Simulation summary

C₅H₆N₂O₅ (space group P1̄) by r²SCAN+D3(BJ) (remark: doubtful: the cell isn't fully relaxed) → volume 9.0 Å³/atom; vs measured: volume 9.51 Å³/atom (298 K, diffraction)
Co₃Cr (space group I4/mmm), +0.5% biaxial strain in the (001) plane by SevenNet-0 (machine-learned potential) → volume 10.7 Å³/atom
CsInI3 (space group R-3), +1.5% biaxial strain in the (0001) plane by MS0 → volume 46.5 Å³/atom
β-MoMgO₄ by PBEsol → volume 13.4 Å³/atom; vs measured: volume 13.23 Å³/atom (293 K, diffraction)
α-MoB₂ by PBEsol → volume 8.6 Å³/atom; vs measured: volume 8.14 Å³/atom (diffraction)
SnBr₂ (space group Pnma) by rev-vdW-DF2 → volume 31.0 Å³/atom
SnAgSb (space group P3m1) by PET-OMAD-S (machine-learned potential) → volume 24.3 Å³/atom
Sn₃CuAgCo₇ (space group Imm2) by HSE06 → volume 15.0 Å³/atom
AlCo₃Ti₂ (space group P4/mmm), -2.25% biaxial strain in the (001) plane by LDA (remark: doubtful) → volume 11.8 Å³/atom
InF₃ (space group R3̄c) by PBEsol → volume 15.0 Å³/atom; vs measured: volume 15.19 Å³/atom (diffraction)
CoPtFe₅Mn (space group Amm2), at 2.5 GPa by PBEsol → volume 11.7 Å³/atom
RuLiSrBaO₆ (space group F4̄3m) by r²SCAN+rVV10 → volume 12.3 Å³/atom